Simulation summary

Crystal & Space group & System & Theory & Remark & Result & experiment \\
\hline
Ag6N2O6SeS & R3, no. 146 & - & r2SCAN+D3(BJ) & - & low-frequency dielectric constant 9.1 & - \\
In4GaP5 & I-4 & - & DFT (r2SCAN) & without LO-TO splitting & highest phonon wavenumber at q = 0 (without LO–TO splitting) 354 cm⁻¹ & - \\
K2SnCl2I4 & C2/m, no. 12 & - & hybrid DFT (HSE06) & - & formation energy from the elements -1.19 eV per atom & - \\
BaSrCuAg & F-43m, no. 216 & - & PET-OMat-S (machine-learned potential) & - & softest optical mode frequency at q = 0 (negative if unstable) 49.05 cm⁻¹ & - \\
In2ZrF6 & C2/m, no. 12 & -2% uniaxial strain along [100] & hybrid DFT (HSE06) & - & calculated minimum direct energy gap 3.846 eV & - \\
SnCd4Se5 & I-4 & - & AM05 & doubtful: it includes the strain energy of another functional's geometry & formation energy from the elements -0.48 eV per atom & - \\
La2Zn2PSbO2 & P4mm, no. 99 & +3% uniaxial strain along [100] & DFT (r2SCAN) & - & softest optical mode frequency at q = 0 (negative if unstable) 51.59 cm⁻¹ & - \\
LaAuNiZn & R3m & - & DFT-PBEsol & without LO-TO splitting & highest phonon wavenumber at q = 0 (without LO–TO splitting) 208 cm⁻¹ & - \\
zinc-blende InN & - & -1.6% biaxial strain in the (001) plane & hybrid DFT (HSE06) & - & calculated band gap 0.54 eV & unstrained InN (zincblende, F-43m): band gap 0.61 eV (direct) \\
K2YO6I & Fm-3m & - & hybrid DFT (HSE06) & - & length of lattice vector a 8.215 angstrom; crystallographic density Dx 4.673 g/cm³; average nearest-neighbor distance ⟨dNN⟩ 2.114 angstrom; shortest Y–neighbor distance in the first coordination shell 2.238 angstrom; longest Y–neighbour distance in the first coordination sphere 2.238 angstrom & - \\
Hf4AlSnC2 & P-6m2 & - & DFT (LDA) & - & formation energy from the elements -0.81 eV per atom & - \\
orthorhombic PdSi & - & -1% biaxial strain in the (001) plane & PET-OMAD-S (machine-learned potential) & - & cell volume per atom 14.4 Å³/atom & unstrained PdSi (Pnma): volume 14.51 Å³/atom (diffraction) \\
InNbO4 & Cmcm, no. 63 & - & DFT-PBEsol & - & calculated minimum direct energy gap 3.545 eV & - \\
SnWMoTe6 & Cm, no. 8 & - & r2SCAN+rVV10 & - & softest optical mode frequency at q = 0 (negative if unstable) 39.25 cm⁻¹ & - \\
Pb2Sn2S3Se & Pm & - & PET-OMat-S (machine-learned potential) & - & GH 12.78 GPa; isotropic Young's modulus in the Voigt–Reuss–Hill (VRH) scheme 34.28 GPa; ν_VRH 0.342; longitudinal wave velocity of the polycrystalline aggregate 2.889 km s⁻¹; S-wave velocity of the polycrystalline material 1.417 km s⁻¹; Debye temperature ΘD from the average sound velocity 158.0 K & - \\
Sn5PbAs6 & Cm, no. 8 & - & PET-MAD-S 1.6+D3(BJ) (machine-learned potential) & without LO-TO splitting & highest phonon wavenumber at q = 0 (without LO–TO splitting) 234 cm⁻¹ & - \\
ReNi8 & I4/mmm, no. 139 & - & MACE-MPA-0 (machine-learned potential) & - & formation energy from the elements -0.01 eV per atom & - \\
In6N2P2SbAs & P1, no. 1 & - & DFT (r2SCAN) & - & formation energy from the elements -0.13 eV per atom & - \\
PdInSn & F-43m, no. 216 & - & rev-vdW-DF2 & - & electronic DOS in a window of about ±0.2 eV centered on the Fermi energy 0.375 states/eV per atom; average Fermi velocity 10.34 10⁵ m/s; GH 25.65 GPa; isotropic Young's modulus in the Voigt–Reuss–Hill (VRH) scheme 69.57 GPa; single-crystal elastic constant C11 114.2 GPa; single-crystal elastic constant C12 63.83 GPa & - \\
IrPt & P4/nmm & on the lattice of FePt & DFT-PBEsol & - & average nearest-neighbor distance ⟨dNN⟩ 2.625 angstrom; average of the 12 shortest interatomic distances from the Ir site 2.647 angstrom & - \\
BaWO4 & I41/amd, no. 141 & - & LAK & doubtful: it includes the strain energy of another functional's geometry & formation energy from the elements -2.92 eV per atom & BaWO4 (I41/a): formation enthalpy -402 kcal/mol (298 K) \\
ZrMg5 & P2/m & - & SCAN+rVV10 & - & electronic DOS in a window of about ±0.4 eV centered on the Fermi energy 0.630 states/eV per atom & - \\
LaCo2SiGe & I4mm, no. 107 & - & DFT-PBEsol & doubtful: it relaxed to a cell whose proportions differ from the given one's by over 8% & electronic DOS in a window of about ±0.4 eV centered on the Fermi energy 0.815 states/eV per atom; max. Γ phonon freq. (computed cell) 385.4 cm⁻¹; LaCo2Ge2–LaCo2Si2 mixing energy (I4/mmm endmembers as reference) -1.949 meV per atom & - \\
BiSbS2F2 & Pmn21, no. 31 & - & DFT (LDA) & - & electron band mass 0.53 m_e & - \\
BaMnSO & P21/m, no. 11 & on the lattice of BaCoSO & vdW-DF-C09 & - & largest local spin magnetic moment μ_spin 4.048 μ_B & - \\
TaMoSe2Te2 & P3m1 & -0.8% biaxial strain in the (0001) plane & rVV10 & without LO-TO splitting & highest phonon wavenumber at q = 0 (without LO–TO splitting) 294 cm⁻¹ & - \\
Na3Ba3AsSb2 & P-62m, no. 189 & - & rVV10 & - & single-crystal elastic constant C13 18.40 GPa; single-crystal elastic constant C33 56.44 GPa; single-crystal elastic constant C44 22.69 GPa; ν_VRH 0.233; longitudinal wave velocity of the polycrystalline aggregate 3.524 km s⁻¹; S-wave velocity of the polycrystalline material 2.079 km s⁻¹ & - \\
BaCdCu & P-6m2, no. 187 & - & DFT-PBEsol & - & Debye temperature ΘD from the average sound velocity 139.5 K & - \\
HfTiMnCo & P4mm, no. 99 & - & DFT (r2SCAN) & - & softest optical mode frequency at q = 0 (negative if unstable) 115.3 cm⁻¹ & - \\
CaCuO2 & Cmmm & - & hybrid DFT (HSE06) & - & calculated band gap 0.00 eV & CaCuO2 (P4/mmm): band gap 1.5 eV \\
Mg2Cd2SSe3 & P3m1 & -1% biaxial strain in the (11-20) plane & DFT (r2SCAN) & - & softest optical mode frequency at q = 0 (negative if unstable) 30.38 cm⁻¹; ⟨ε∞⟩ 5.003; mean long-wavelength refractive index 2.237 & - \\
HfCuGe & P63/mmc, no. 194 & - & r2SCAN+SOC & - & electronic DOS in a window of about ±0.2 eV centered on the Fermi energy 0.328 states/eV per atom & - \\